Calculated properties

Task: estimate the PBEsol result for Ga₂AlP₃ in P3m1 (+2.4% uniaxial strain along [1-100], other dimensions held).
Answer: strain energy per atom 5.721 meV atom⁻¹ and σ_uniaxial (tensile > 0) 3.708 GPa

Q: What does PBE give for ScInS₂Te in Imm2?
A: The volume is 33.7 Å³ per atom.

Task: estimate the WC result for ordered ZnS₀.₆Se₀.₂Te₀.₂ in Imm2 (-0.5% biaxial strain in the (001) plane).
Answer: volume 21.2 Å³ per atom

Q: What does r²SCAN give for CdZn₅STe₅ in P3m1?
A: The a-axis lattice constant is 4.283 Å, the unit-cell parameter c is 21.21 Å, the ρ is 5.467 g cm⁻³ and the mean nearest-neighbour distance is 2.589 Å.

Q: What does PBE give for löllingite-type RuAs₂?
A: The volume is 17.3 Å³ per atom.
Experimentally, it has a volume of 16.61 Å³/atom (diffraction).

Task: estimate the PBEsol result for Bi2MnFeO6 in R3.
Answer: a-axis lattice constant 5.492 Å, unit-cell parameter c 13.42 Å, ρ 8.880 g cm⁻³, mean nearest-neighbour distance 2.022 Å, minimum first-shell coordination distance d_min of O 1.923 Å and distance from oxygen to the furthest atom in its first coordination sphere 2.071 Å

Task: estimate the PBEsol result for a 2D sheet of CuClBr (on the lattice of NiClBr) (remark: doubtful).
Answer: vacuum work function 6.05 eV

Task: estimate the r²SCAN result for CdSc2SnO6 in P-6m2.
Answer: volume 13.2 Å³ per atom

Task: estimate the PBE+D3(BJ) result for H3GaO3 in P21/c.
Answer: ρ 3.639 g cm⁻³, mean nearest-neighbour distance 1.130 Å, a-axis lattice constant 4.762 Å, lattice parameter b 8.992 Å, unit-cell parameter c 5.266 Å and lattice parameter β (conventional cell) 102.2 degrees
Measurements on H3GaO3 (söhngeite) find a density of 3.84 g/cm³.

Q: What does PBEsol give for Ag₂VNbO₆ in Fm-3m?
A: The direction-averaged hole mass mh (harmonic mean) is 1.558 m0.

Q: What does PET-OMAD-S (machine-learned potential) give for InGaAsP in R3m?
A: The modulus of rigidity (Hill average) is 30.40 GPa, the E_Hill is 78.54 GPa, the elastic stiffness coefficient c11 is 105.5 GPa, the elastic stiffness coefficient c12 is 41.97 GPa, the elastic stiffness coefficient c13 is 36.02 GPa and the elastic stiffness coefficient c33 is 127.7 GPa.

Task: estimate the PBEsol result for Ba₂TiNbSe₆ in P-3m1.
Answer: density of states at the Fermi energy 0.139 states/eV per atom

Task: estimate the rVV10 result for PbGeCTe in R3m (on the lattice of PbSiCTe).
Answer: mean nearest-neighbour distance 2.236 Å and average distance from the Ge site to its first coordination shell 1.873 Å

Task: estimate the PBE0@PBE result for Na₃Y₃Se₅S in Cm.
Answer: calculated smallest valence-to-conduction band gap at the same k-point 4.087 eV

Q: What does PET-OMat-S (machine-learned potential) give for BaCd₂Sb₂ in P-3m1?
A: The formation energy from the elements is -0.53 eV atom⁻¹.

Task: estimate the MACE-MPA-0 (machine-learned potential) result for ScTaCO in P-6m2 (remark: without LO-TO splitting).
Answer: highest-frequency Γ mode without LO–TO splitting 611 cm⁻¹

Q: What does PBE give for K₆ZnSe₄ in P6₃mc?
A: The formation energy from the elements is -1.09 eV atom⁻¹.

Q: What does PBE+D3(BJ) give for InTe in Fm-3m?
A: The density of states within about 0.2 eV of the Fermi energy is 0.465 states/eV per atom and the average electron speed at the Fermi level is 9.936 10⁵ m/s.

Task: estimate the PBEsol result for CoNiCu in I4mm (+2% biaxial strain in the (100) plane).
Answer: density of states within about 0.2 eV of the Fermi energy 0.907 states/eV per atom, average electron speed at the Fermi level 3.132 10⁵ m/s, near-EF spin polarization -65.09 %, largest local magnetic moment (spin contribution) 1.653 Bohr magnetons and mean in-plane stress (negative in compression) 7.398 GPa

Task: estimate the PBEsol result for Sr2Pb2O3S in Fmm2.
Answer: direction-averaged hole mass mh (harmonic mean) 0.249 m0

Q: What does LDA give for SrSnO₃ in Pm-3m (on the lattice of BaSnO3)?
A: The modulus of rigidity (Hill average) is 88.35 GPa, the E_Hill is 217.4 GPa, the elastic stiffness coefficient c11 is 264.4 GPa, the elastic stiffness coefficient c12 is 69.49 GPa and the elastic stiffness coefficient c44 is 82.76 GPa.

Task: estimate the SCAN result for B2 ScAg.
Answer: bulk elastic modulus 91 GPa

Q: What does PBE0@PBE give for trigonal GeSb₄Te₇ (-2% biaxial strain in the (0001) plane) (remark: doubtful: the step to a band edge, which was taken from another method's bands, may not hold here)?
A: The calculated smallest valence-to-conduction band gap at the same k-point is 0.857 eV.

Q: What does PBEsol give for NiAg₂Al₅ in Pmm2 (+1.2% biaxial strain in the (001) plane)?
A: The distance from silver to the furthest atom in its first coordination sphere is 3.024 Å and the strain along the (001) plane normal is -1.139 %.